* Ti3VC2N2 (R-3m): GFN1-xTB (tight binding) (remark: without LO-TO splitting) highest-frequency Γ mode without LO–TO splitting 581 cm⁻¹
* Ga<sub>2</sub>AlNAs<sub>2</sub> (Imm2): PET-OMat-S (machine-learned potential) (remark: without LO-TO splitting) highest-frequency Γ mode without LO–TO splitting 446 cm⁻¹
* rocksalt SnSe, (110) in-plane biaxial strain of -2.4%: GGA-PBE (remark: without LO-TO splitting) highest-frequency Γ mode without LO–TO splitting 51 cm⁻¹
* Th<sub>3</sub>Si<sub>2</sub> (P4/mbm), (100) in-plane biaxial strain of -2%: GGA-PBEsol (remark: without LO-TO splitting) highest-frequency Γ mode without LO–TO splitting 357 cm⁻¹
* hcp Ir, (0001) in-plane biaxial strain of +1%: r²SCAN (remark: without LO-TO splitting) highest-frequency Γ mode without LO–TO splitting 200 cm⁻¹
* ordered InAs<sub>0.5</sub>Sb<sub>0.5</sub> (P3m1): r²SCAN (remark: without LO-TO splitting) highest-frequency Γ mode without LO–TO splitting 204 cm⁻¹
* LuYTa<sub>2</sub>O<sub>8</sub> (P2): MACE-MPA-0 (machine-learned potential) (remark: without LO-TO splitting) highest-frequency Γ mode without LO–TO splitting 783 cm⁻¹
* beta-MgCl2 (P-3m1), +0.5% biaxial strain in the (0001) plane: LDA (remark: without LO-TO splitting) highest-frequency Γ mode without LO–TO splitting 352 cm⁻¹
* W2Mo2S5Se3 (P3m1), +1.2% biaxial strain in the (0001) plane: GFN1-xTB (tight binding) (remark: doubtful: it relaxed to a cell whose proportions differ from the given one's by over 8%; without LO-TO splitting) highest-frequency Γ mode without LO–TO splitting 431 cm⁻¹
* hcp Fe (P63/mmc): GGA-PBE (remark: without LO-TO splitting) highest-frequency Γ mode without LO–TO splitting 322 cm⁻¹
* chalcopyrite AgGaSe<sub>2</sub>, (001) in-plane biaxial strain of -3.6%: r²SCAN (remark: without LO-TO splitting) highest-frequency Γ mode without LO–TO splitting 247 cm⁻¹ [experimental value: unstrained AgGaSe2 (I-42d): highest zone-centre phonon 252 cm⁻¹ (by infrared spectroscopy)]
* Ga<sub>5</sub>AlAs<sub>6</sub> (Cm): PET-OMat-S (machine-learned potential) (remark: without LO-TO splitting) highest-frequency Γ mode without LO–TO splitting 350 cm⁻¹
* C15 ZrV<sub>2</sub>: MACE-MPA-0 (machine-learned potential) (remark: without LO-TO splitting) highest-frequency Γ mode without LO–TO splitting 144 cm⁻¹
* MgCdSTe (P3m1), +1% biaxial strain in the (0001) plane: PBE+D3(BJ) (remark: without LO-TO splitting) highest-frequency Γ mode without LO–TO splitting 354 cm⁻¹
* ordered HgS<sub>0.5</sub>Se<sub>0.5</sub> (P3m1), (0001) in-plane biaxial strain of -1%: SevenNet-0 (machine-learned potential) (remark: without LO-TO splitting) highest-frequency Γ mode without LO–TO splitting 226 cm⁻¹
* LiC (Immm): GGA-PBE (remark: without LO-TO splitting) highest-frequency Γ mode without LO–TO splitting 1882 cm⁻¹ [experimental value: highest zone-centre phonon 1872 cm⁻¹ (powder, Raman at room temperature)]
* NiRhCo2 (R-3m): MACE-MPA-0 (machine-learned potential) (remark: without LO-TO splitting) highest-frequency Γ mode without LO–TO splitting 247 cm⁻¹
* MgSiN<sub>2</sub> (P3m1): r²SCAN (remark: without LO-TO splitting) highest-frequency Γ mode without LO–TO splitting 1061 cm⁻¹ [experimental value: MgSiN2 (wurtzite-derived orthorhombic, Pna21): highest zone-centre phonon 1026 cm⁻¹ (powder, Raman)]
* L10 NiFe, ε<sub>biax</sub> = +1% in the (001) plane, all other strains zero: EAM (force field) (remark: without LO-TO splitting) highest-frequency Γ mode without LO–TO splitting 472 cm⁻¹
* AlB<sub>3</sub>N<sub>4</sub> (Pmm2), at p = 1.5 GPa: GFN1-xTB (tight binding) (remark: doubtful: it relaxed to a cell whose proportions differ from the given one's by over 8%; without LO-TO splitting) highest-frequency Γ mode without LO–TO splitting 1454 cm⁻¹
* Cu<sub>2</sub>ScGaO<sub>4</sub> (P-3m1): vdW-DF-C09 (remark: without LO-TO splitting) highest-frequency Γ mode without LO–TO splitting 742 cm⁻¹
* SnSe<sub>2</sub>, sheet, both in-plane lattice constants changed by -1.2%: SevenNet-l3i5 (machine-learned potential) (remark: without LO-TO splitting) highest-frequency Γ mode without LO–TO splitting 196 cm⁻¹
* rocksalt RbI (Fm-3m): r²SCAN (remark: without LO-TO splitting) highest-frequency Γ mode without LO–TO splitting 75 cm⁻¹ [experimental value: RbI (Fm-3m): highest zone-centre phonon 76 cm⁻¹ (film, far-infrared transmission)]
* Ag<sub>2</sub>Cd (I4/mmm), (001) in-plane biaxial strain of +1.5%: GGA-PBEsol (remark: without LO-TO splitting) highest-frequency Γ mode without LO–TO splitting 138 cm⁻¹
* InSe, sheet, both in-plane lattice constants changed by +2%: PET-MAD-S 1.6 (machine-learned potential) (remark: without LO-TO splitting) highest-frequency Γ mode without LO–TO splitting 222 cm⁻¹
* anti-Ruddlesden-Popper Ca<sub>4</sub>Sb<sub>2</sub>O: GGA-PBEsol (remark: without LO-TO splitting) highest-frequency Γ mode without LO–TO splitting 346 cm⁻¹
* ordered HgSe<sub>0.4</sub>Te<sub>0.6</sub> (Cm): Stillinger-Weber (force field) (remark: without LO-TO splitting) highest-frequency Γ mode without LO–TO splitting 207 cm⁻¹
* t-Te, uniaxially strained by -4.5% along [1-100], zero transverse strain: PBEsol+D4 (remark: without LO-TO splitting) highest-frequency Γ mode without LO–TO splitting 132 cm⁻¹ [experimental value: unstrained Te (P3221): highest zone-centre phonon 141 cm⁻¹ (Raman at room temperature)]
* WN2 (P63/mmc): GGA-PBE (remark: without LO-TO splitting) highest-frequency Γ mode without LO–TO splitting 1088 cm⁻¹
* Cs2HfMgBr6 (P-3m1): RPBE (remark: without LO-TO splitting) highest-frequency Γ mode without LO–TO splitting 273 cm⁻¹
* Zr2TaMoC4 (C2/m): PET-OMat-S (machine-learned potential) (remark: without LO-TO splitting) highest-frequency Γ mode without LO–TO splitting 687 cm⁻¹
* ZrMg (Pm-3m): PET-OMAD-S (machine-learned potential) (remark: without LO-TO splitting) highest-frequency Γ mode without LO–TO splitting 267 cm⁻¹